## KRh₆Ge₄ (space group P6̄m2)
r2SCAN results
volume: 15.7 Å³ per atom

## Rb3SrCo4O8 (space group P-4)
r2SCAN+U results
density: 4.76 g/cm³

## NbNiB₂ (space group Pnma)
a learned potential, on a structure that the potential relaxed and DFT didn't results
volume by a learned potential, on a structure that it relaxed and DFT didn't: 9.93 Å³ per atom
formation energy by a learned potential, on a structure that it relaxed and DFT didn't: -0.398 eV per atom
energy above rivals by a learned potential, on a structure that it relaxed and DFT didn't: 246 meV per atom

## Ba(N₃)₂ (space group Fddd)
r2SCAN results
net moment: 0.00 μB per atom

## PrMo₂Si₂C (space group P4/mmm)
PBE results
volume: 16.3 Å³ per atom
experimental value: volume 16.01 Å³/atom (295 K, diffraction)

## UCo4B4 (space group P42/nmc)
PBE results
net moment: 0.00 μB per atom

## Heusler Rh₂MnPb
PBE results
net moment: 1.21 μB per atom
experimental value: saturation moment per atom 1.03 μB (L2_1)

## CdC₂O₄ (space group I4₁/amd)
r2SCAN+rVV10 results
calculated band gap: 5.08 eV